Calculated properties

α-Zr, at 4.5 GPa by PBEsol => C13 87.31 GPa, C33 192.9 GPa, C44 19.69 GPa, polycrystalline Poisson's ratio ν (Hill average) 0.382, isotropic aggregate V_P 4.631 km s⁻¹, transverse wave speed c_T in a polycrystalline solid 2.021 km s⁻¹ [observed: Zr (P63/mmc) at ambient pressure: C33 = 164.9 GPa (single crystal, 300 K), Poisson's ratio = 0.35 (298 K, grade 702, commercial purity), longitudinal speed of sound = 4.65 km/s (polycrystal, 293 K); Zr (hexagonal, P63/mmc) at ambient pressure: C13 = 67 GPa (single crystal, 298 K), transverse speed of sound = 2250 m/s (298 K); Zr (α (hcp), P63/mmc) at ambient pressure: C44 = 32.14 GPa (single crystal, 298 K, adiabatic)]
tetragonal Zr2Ni (I4/mcm), +2.4% uniaxial strain along [100] by PET-OMAD-S (machine-learned potential) => cell volume per atom 18 Å^3/atom [observed: unstrained Zr2Ni (I4/mcm): volume = 18.47 Å³/atom (diffraction)]
tetragonal Sc2GaN3 (I4/mmm) by r²SCAN => calculated band gap 0.8 eV
Na8SO3 (Pm-3m) by PBE (remark: doubtful) => directionally averaged hole effective mass (harmonic mean) 5.239 m_0
hexagonal VSe (P63/mmc) by r²SCAN (remark: not the ground state) => near-Fermi-level density of states (DOS, window half-width ≈ 0.2 eV) 0.088 states/eV per atom, DOS spin polarization near E_F 29.53 %, max. atomic spin moment m_s 2.582 μ_B
tetragonal NbCo2Ga (P4/mmm) by PBEsol => cell volume per atom 13 Å^3/atom [observed: NbCo2Ga (Fm-3m): volume = 13.17 Å³/atom (diffraction)]
B2 CoGa (Pm-3m), on the lattice of CoAl by LDA => net spin moment 0.0 μ_B/atom
α-Sn (Fd-3m) by PBEsol (remark: doubtful) => near-Fermi-level density of states (DOS, window half-width ≈ 0.2 eV) 0.070 states/eV per atom
tetragonal PtS, -0.75% uniaxial strain along [001] by PBEsol => a-axis lattice constant 3.483 Å, cell parameter along the c axis 6.021 Å, mass density 10.32 g cm⁻³, average distance from each atom to its closest neighbor 2.302 Å, shortest bond length from Pt to its first coordination sphere 2.302 Å, maximum first-shell bond length around platinum 2.302 Å [observed: unstrained PtS (P42/mmc): density = 10.25 g/cm³; unstrained PtS (cooperite, P42/mmc): a = 3.47, c = 6.11 Å (298 K, X-ray diffraction)]
tetragonal RbN3 (P4/mmm), at 12 GPa by SCAN => effective mass of electrons 0.56 m_0
trigonal WSi3C4 (P3m1) by PBEsol => formation enthalpy 0.0 eV per atom
xenotime-type LuPO4, at 3 GPa by PBEsol => cell volume per atom 11 Å^3/atom [observed: LuPO4 (I41/amd) at ambient pressure: volume = 11.45 Å³/atom (diffraction)]